With r²SCAN+rVV10, we obtain for CsBaInTe3 (Cmcm) a theoretical E_g of 1.0 eV.
With r²SCAN+D4, we obtain for 3R-MoS2 a net spin moment of 0.0 μ_B/atom.
With PET-OMat corrected by r²SCAN, by classical dynamics, we obtain for TbNa3Cl6 (Pca2_1, no. 29) (element: Na, temperature: 600, vacancies: 2) a log10 of the Na tracer diffusion coefficient (or its upper bound) at 600 K with 2% Na vacancies, from MD with a DFT-corrected potential of -5.42 cm²/s, a base-10 logarithm of the sodium ion conductivity (or its upper limit) at 600 K with 2% vacancies on the sodium sublattice from molecular dynamics using a DFT-corrected interatomic potential of -0.57 S/cm and an Arrhenius activation energy of sodium diffusivity with 2% of sodium sites unoccupied from MD simulations using a DFT-corrected machine-learning potential of 0.35 eV.
Calculations on a (110)-oriented Pt3CaO4 surface (Pm-3n, no. 223) with r²SCAN+rVV10 yield a specific surface energy of 1.6 J m⁻².
With r²SCAN+rVV10, we obtain for CdI2-type FeBr2 (P-3m1, no. 164) a mass per unit volume of 4.79 g/cm^3, an energy relative to competing phases of -63 meV/atom and a crystal binding energy relative to isolated atoms of 3.33 eV/atom. Experiment gives FeBr2 (P-3m1) a density of 4.636 g/cm³ (298 K) and a cohesive energy of 3.09 eV per atom (heats of formation).
Calculations on HfCdO3 (R3c, no. 161) with r2SCAN meta-GGA yield a volume per atom of 13 Å³/atom.
With DFT (PBE), we obtain for TcV (Pm-3m, no. 221) a volume per atom of 14 Å³/atom. Experimentally, it has a volume of 13.84 Å³/atom (diffraction).
With r2SCAN meta-GGA, we obtain for Al2WTi2C4 (P-6m2, no. 187) a mass per unit volume of 6.38 g/cm^3, an energy relative to competing phases of 48 meV/atom, a crystal binding energy relative to isolated atoms of 6.62 eV/atom and a D(E_F) of 0.08 per eV per atom.
With r²SCAN+rVV10, we obtain for a (110)-oriented KNO2 surface (Imm2, no. 44) a VBM depth below vacuum of 5.2 eV.
Calculations on a (10-14)-oriented TaLiN2 surface (R-3m, no. 166) with r2SCAN meta-GGA yield a specific surface energy of 1.1 J m⁻².
Calculations on GaN: the GaN(10−10) surface with 4 Mg added and 3 Ga removed, structure 57dd98 with PBEsol yield an E − E_start of 0.30 eV.
Calculations on the (100) surface of BeInF3 (Pca21) with r²SCAN+rVV10 yield a specific surface energy of 0.3 J m⁻².